Computed values

crystal; symmetry; case; experiment; functional; remark; result
PbTiCSn; P3m1; -; -; PET-OMat-S (machine-learned potential); -; frequency of the lowest Γ-point optical mode (negative values denote imaginary frequencies) 34.45 1/cm
GeCTe4; #5; -; -; DFT-r2SCAN; -; theoretical band gap 0.46 eV
Fe3Co4Pt; Cmmm; +2.4% uniaxial strain along [001]; -; EAM (force field); doubtful: it relaxed to a cell whose proportions differ from the given one's by over 8%; "energy relative to the unstrained structure 4.354 meV per atom; stress along the uniaxial loading direction (positive for tension) 5.178 GPa"
WMo3S6Te2; Imm2; -3% biaxial strain in the (010) plane; -; rev-vdW-DF2; -; "energy relative to the unstrained structure 28.24 meV per atom; mean in-plane stress σ∥ (positive = tensile) -7.628 GPa"
AsTaF8; #65; 1.5 GPa; -; PBE+D3(BJ); doubtful: the result may have an error that comes from the set-up or the analysis; me* 1.27 m₀
HfZrSe4; I-4m2; -; -; DFT-PBEsol; -; volume 25.3 Å³ per atom
intermetallic SrMg; #221; -; -; DFT-PBE; -; "average DOS within approximately ±0.2 eV of the Fermi level 0.907 states/eV per atom; mean magnitude of the group velocity on the Fermi surface 4.701 10⁵ m/s; Voigt–Reuss–Hill shear modulus 11.76 GPa; Young's modulus (Voigt–Reuss–Hill average) 29.48 GPa; elastic stiffness c11 27.34 GPa; elastic stiffness c12 16.20 GPa"
Ga3Al3NSb5; #25; -; -; DFT (LDA); -; volume 25.0 Å³ per atom
ordered In0.5Al0.5P; #160; (0001) plane strained biaxially by +2%, remaining dimensions unchanged; -; PET-OMat-S (machine-learned potential); -; "energy relative to the unstrained structure 9.521 meV per atom; mean in-plane stress σ∥ (positive = tensile) 3.090 GPa"
Pb2Zn3S4Se; R3m; -; -; DFT-PBEsol; -; volume 24.6 Å³ per atom
cesium sodium aluminum chloride (Cs2NaAlCl6); #225; -; -; vdW-DF2; -; "ν_VRH 0.267; longitudinal acoustic velocity (polycrystalline average) 3.831 km/s; transverse sound velocity vt of the polycrystalline aggregate 2.159 km/s; Debye characteristic temperature from elastic data 233.3 K"
B-α cesium tin iodide; -; -1% strain applied along the [001] axis; unstrained CsSnI3 (Pnma): volume = 43.59 Å³/atom (300 K, diffraction); DFT-PBEsol; -; volume 46.3 Å³ per atom
magnesium hafnate; #64; -; -; MACE-MPA-0 (machine-learned potential); -; bulk modulus K 120 GPa
indium silver oxide (InAg3O2); #67; 8 GPa; -; r2SCAN+D3(BJ); -; average DOS within approximately ±0.4 eV of the Fermi level 0.167 states/eV per atom
PdNiSi2; Pmc21; +2% uniaxial strain along [001]; -; DFT-PBEsol; -; "average DOS within approximately ±0.2 eV of the Fermi level 0.290 states/eV per atom; stress along the uniaxial loading direction (positive for tension) 2.978 GPa"
tantalum molybdenum sulfide (TaMo3S8); #187; -; -; GFN1-xTB (tight binding); -; "average DOS within approximately ±0.4 eV of the Fermi level 0.220 states/eV per atom; Voigt–Reuss–Hill shear modulus 23.75 GPa; Young's modulus (Voigt–Reuss–Hill average) 62.35 GPa; elastic stiffness c11 149.5 GPa; elastic stiffness c12 46.26 GPa; elastic stiffness c13 12.52 GPa"
tin zinc sulfide (SnZnS2); #8; -; -; DFT (LDA); -; theoretical lowest direct bandgap 1.278 eV
In6AlN3Sb4; #8; 0.5 GPa; -; DFT-PBEsol; -; volume 24.3 Å³ per atom
scandium gallium aluminum oxide (ScGa2AlO6); #8; -; -; TPSS; -; theoretical band gap 3.10 eV
intermetallic LaYPt4Ga4; #99; -; -; DFT-PBE; -; volume 19.4 Å³ per atom
HfNbC2; P4/mmm; +1.6% biaxial strain in the (100) plane, other dimensions held; -; PET-MAD-S 1.6 (machine-learned potential); -; "energy relative to the unstrained structure 11.20 meV per atom; mean in-plane stress σ∥ (positive = tensile) 9.200 GPa"
PbTi2SiO8; #156; -; -; PBEsol0; -; theoretical band gap 3.98 eV
intermetallic PdFe2Co; #187; -; -; PET-OMat-S (machine-learned potential); -; volume 12.6 Å³ per atom
intermetallic RuPtAgAl; #215; -; -; DFT-r2SCAN; doubtful; maximum local spin moment 1.122 μB